AuInO2 in No. 166 by r²SCAN (remark: no self-trapped carrier was found) -> self-trapping energy for holes 0.00 eV
silver indium molybdate (AgInMo2O8) in No. 15, (102) slab by r²SCAN -> surface energy σ 0.4 J/m^2
Zr2Co3Ga in No. 194, dilute solid solution of antimony by r²SCAN -> enthalpy of solution of Sb -0.63 eV, Sb dissolution enthalpy under solute-saturated conditions 1.03 eV, ΔV per Sb atom 7.7 Å3
SrAl2Ge2 in No. 164, elements: metals by r²SCAN -> formation energy E_f of the most favorable swap defect between two different elements 2.22 eV
Fe5Co3(110) slab in No. 229 by r²SCAN -> r²SCAN adsorption energy E_ads of molecularly adsorbed N2 -0.66 eV
Sr5Ca3Si4 in Pm by r²SCAN -> average volume per atom 31 A^3/atom
MnRu4Ga3 in No. 229 by r²SCAN -> average volume per atom 13 A^3/atom
TiVP(112) slab in No. 62 by r²SCAN -> surface energy σ 2.3 J/m^2
epsilon-titanium monoxide by r2SCAN+rVV10 -> average volume per atom 10 A^3/atom; vs experimental value: TiO (Fm-3m): volume 9.11 Å³/atom (diffraction)
Rh4In3Ga in P4/mmm, (110) surface by r²SCAN -> work function φ 4.6 eV
rock salt calcium telluride by DD-RSH-CAM with spin-orbit coupling -> calculated electronic band gap 2.2 eV; vs experimental value: optical gap 4.1 eV
Na32Mn7HfO32 in P1 by r2SCAN+U -> calculated electronic band gap 1.1 eV
Mg5O(OH)8 in P-3m1 by a hybrid's calculation of manganese's light (HSE06 ΔSCF on r2SCAN+U's structure, scaled to measurement) -> Mn²⁺ emission energy 1.601 eV
SrScF5 in C2/c by HSE -> calculated electronic band gap 8.3 eV
ScNiAsO in P4/nmm by r²SCAN -> ΔHf -1.9 eV per atom
RbK2SmV2O8(0001) slab in No. 164 by r²SCAN -> surface energy σ 0.4 J/m^2
Pt2Bi3Sb in P21 by r²SCAN -> formation energy E_f of the most favorable swap defect between two different elements -0.01 eV
YRh3In2 in P-3m1 by r²SCAN -> bulk modulus B 150 GPa
mercury(II) tungstate (HgWO4) in No. 15 by HSE -> calculated direct gap Eg^dir 4.01 eV
BiMoO4 in Cmcm by r²SCAN -> magnetic moment 0.0 μB/atom
HgAsP in No. 160 by HSE -> calculated direct gap Eg^dir 1.57 eV
rubidium pyroselenite (Rb2Se2O5) in No. 1 by r2SCAN+rVV10 -> magnetic moment 0.0 μB/atom
chalcopyrite silver gallium telluride, NM calculation by r2SCAN+rVV10 -> D_calc 5.96 g/cc, cohesive energy of the solid 3.10 eV per atom; vs experimental value: AgGaTe2 (I-42d): cohesive energy 2.81 eV per atom (heat of atomization); AgGaTe2 (chalcopyrite, I-42d): density 6.05 g/cm³ (X-ray)
Nb3Tc2 in No. 123 by r²SCAN -> ΔHf -0.3 eV per atom
Ca3PdCu in No. 11 by r²SCAN -> magnetic moment 0.0 μB/atom
neodymium hydroxychloride (Nd(OH)2Cl) in No. 11 by r²SCAN -> ΔHf -2.3 eV per atom
CeNi4Al in No. 65 by r²SCAN -> bulk modulus B 144 GPa
Ta3Cr8Al in No. 156 by r²SCAN -> ΔHf 0.1 eV per atom
RbMgBO3 in No. 198 by a fit to the RPA's screening (on r2SCAN's bands) -> inverse screening radius 1.39 Å⁻¹
ordered Cd0.5Zn0.5SnAs2(211) slab in No. 82 by r²SCAN -> surface energy σ 0.6 J/m^2
TiMo3B4 in No. 38 by r²SCAN -> average volume per atom 10 A^3/atom
La3MgBi5 in No. 193 by r2SCAN+rVV10 -> ΔHf -0.9 eV per atom